With r2SCAN+D3(BJ)-ATM, we obtain for a neutral missing titanium atom (next to 6 N) in triclinic Ti6CN5 (space group P-1, triclinic) (24-atom host supercell, chemical potentials taken from the elemental phases) (remark: doubtful: it includes the strain energy of another functional's geometry) a formation energy of 3.9 eV. With PW91, we obtain for a sheet of 3R-MoTe2 (space group R3m) (2 layers) (remark: doubtful) an electron affinity of 3.8 eV. As measured, MoTe2 (P63/mmc) has an electron affinity of 4.14 eV (film, 5.6 nm, UPS valence edge combined with the Tauc gap). With PBEsol, we obtain for a substitutional vanadium impurity at the titanium site in orthorhombic GeTiO4 (space group Cmmm, orthorhombic) (1/4 substitution) (remark: doubtful: it includes the strain energy of another functional's geometry) a substitution energy of 2.2 eV. Calculations on monoclinic Ba2SnPbS4 (space group P21, monoclinic) with HSEsol yield a calculated band gap of 2.1 eV. With PBE, we obtain for a (10-10)-oriented L1₁-ordered PtCu surface (5.5 Å thick film) a density of states within about 0.2 eV of the Fermi level of 0.840 states/eV per atom. Calculations on a substitutional zinc impurity at the aluminum site in hexagonal Ti4InAlC2 (space group P-6m2, hexagonal) (1/4 substitution) with LDA yield a density of states within about 0.4 eV of the Fermi level of 0.420 states/eV per atom. Calculations on a (001)-oriented cubic rhodium surface (space group Fm-3m, cubic) (9.6 Å thick film) with PW91 yield a work function of 5.1 eV. As measured, Rh (Fm-3m) has a work function of 4.98 eV (thermionic emission). Calculations on a (0001)-oriented rhombohedral SnGe surface (space group R-3m, rhombohedral) (H-terminated 7.1 Å slab) with PET-MAD-S 1.6 (machine-learned potential) yield a surface energy relative to the bulk and H2 molecules of 0.512 J/m².